tetragonal Sr3ZrFe2O9 in P4/mmm, tetragonal
functional: SevenNet-l3i5 (machine-learned potential)
remark: without LO-TO splitting
top optical phonon: 648 cm⁻¹

tetragonal La2Cu2S5 in P42/m, tetragonal
functional: DFT-PBEsol
remark: without LO-TO splitting
top optical phonon: 325 cm⁻¹

orthorhombic PtSiS in Pca21, orthorhombic
functional: MACE-MPA-0 (machine-learned potential)
remark: without LO-TO splitting
top optical phonon: 359 cm⁻¹

orthorhombic SrRu2Ga5 in Immm, orthorhombic
functional: PET-OMat-S (machine-learned potential)
remark: without LO-TO splitting
top optical phonon: 298 cm⁻¹

trigonal Ti2SnSe6 in P-31m, trigonal
functional: rev-vdW-DF2
remark: without LO-TO splitting
top optical phonon: 273 cm⁻¹

orthorhombic ordered Sn0.25Ge0.125Si0.625 in Cmm2, orthorhombic
functional: SevenNet-0 (machine-learned potential)
remark: without LO-TO splitting
top optical phonon: 416 cm⁻¹

tetragonal ZrRh4Au4 in I4/mmm, tetragonal
functional: PET-OMat-S (machine-learned potential)
remark: without LO-TO splitting
top optical phonon: 197 cm⁻¹

cubic Be3PbS4 in P-43m, cubic
functional: PBEsol+D3(BJ)
remark: without LO-TO splitting
top optical phonon: 503 cm⁻¹

tetragonal Rb3NbO8 in I-42m, tetragonal, in the K3NbO8 lattice
functional: DFT (r2SCAN)
remark: without LO-TO splitting
top optical phonon: 924 cm⁻¹
expt.: unstrained Rb3NbO8 (I-42m): highest zone-centre phonon = 838 cm⁻¹ (powder, Raman)

triclinic C4H6O2Se2 in P-1, triclinic
functional: r²SCAN+D3(BJ)
remark: without LO-TO splitting
top optical phonon: 3155 cm⁻¹

tetragonal Y2CoNi4Si3 in P-4m2, tetragonal
functional: PET-OMat-S (machine-learned potential)
remark: without LO-TO splitting
top optical phonon: 364 cm⁻¹

cubic Cr3IrN in Pm-3m, cubic
functional: DFT (r2SCAN)
remark: doubtful; without LO-TO splitting
top optical phonon: 645 cm⁻¹